Simulation summary

PET-OMat-S (machine-learned potential) predicts that orthorhombic Ni3Cu3Sn2 [Pmm2] ((100) in-plane biaxial strain of +3%) has an atomic volume of 14.0 Å³ per atom.
PET-OMat-S (machine-learned potential) predicts that tetragonal PbSc2SnO6 [P4/mmm] has an atomic volume of 13.8 Å³ per atom.
In experiments on EuZnSi (P63/mmc), the volume is 23.02 Å³/atom (diffraction). MACE-MPA-0 (machine-learned potential) predicts that EuZnSi [Immm] has an atomic volume of 22.3 Å³ per atom.
PBE+D3 gives orthorhombic ordered In0.25Ga0.75P0.75As0.25 [Amm2] an atomic volume of 22.9 Å³ per atom.